MVS predicts that NbMn2Ga (Fm-3m) (spins alternating (001) planes) has a calculated band gap of 0.00 eV.

HSE predicts that Ag2SiSe3 (Cc) has a calculated band gap of 2.05 eV.

HSE12s predicts that Y3TaO7 (Cmcm) (+6.75% [001]/[100] shear strain) has a calculated band gap of 5.18 eV.

HSE06@PBE gives ordered AlP0.125As0.375Sb0.5 (C2) (+1.5% [010] uniaxial strain) a calculated band gap of 1.82 eV.

In experiments on unstrained Ca3Ti2O7 (Cmc21), the band gap is 3.94 eV (single crystal, 300 K, optical absorption). r²SCAN gives Ruddlesden-Popper Ca3Ti2O7 (ε_biax = +1.5% in the (001) plane) a calculated band gap of 2.84 eV.

HSE predicts that Li2MoTe4 (I-42m) (at 4 GPa) has a calculated band gap of 0.18 eV.

B1WC gives C14H18Br2At2N2 (P-1) (+1.5% [100] uniaxial strain) a calculated band gap of 3.44 eV.

M11 predicts that Au2Se (Pn-3m) has a calculated band gap of 7.89 eV.

DD-RSH-CAM gives KNbO3 (P4mm) ((110) biaxial strain, ε∥ = +2%, ε⊥ = 0) a calculated band gap of 3.76 eV.

r2SCAN-L predicts that Sc2Hf5ZrN8 (I4/mmm) (-3% biaxial strain in the (110) plane, other dimensions held) has a calculated band gap of 0.00 eV.

r²SCAN predicts that Mg3Hg4Se2Te5 (R3m) (+1.6% uniaxial strain along [0001]) (remark: doubtful: the gap is so narrow that the bands may be crossed or inverted) has a calculated band gap of 0.14 eV.

MS2 gives TlCaSbCl6 (P312) (same cell size and shape as CsCaSbCl6) a calculated band gap of 3.38 eV.

GGA-PBEsol predicts that ZrNbO4 (Pmmm) (same cell size and shape as ZrTiO4) has a calculated band gap of 0.00 eV.

DFT-LDA predicts that Ta2Co3NiSi4 (P-4m2) has a calculated band gap of 0.00 eV.

MS2 gives SrZn6 (P4/mmm) a calculated band gap of 0.00 eV.

GGA-PBEsol predicts that V5Rh6Ni (Immm) (-2% uniaxial strain along [100]) has a calculated band gap of 0.00 eV.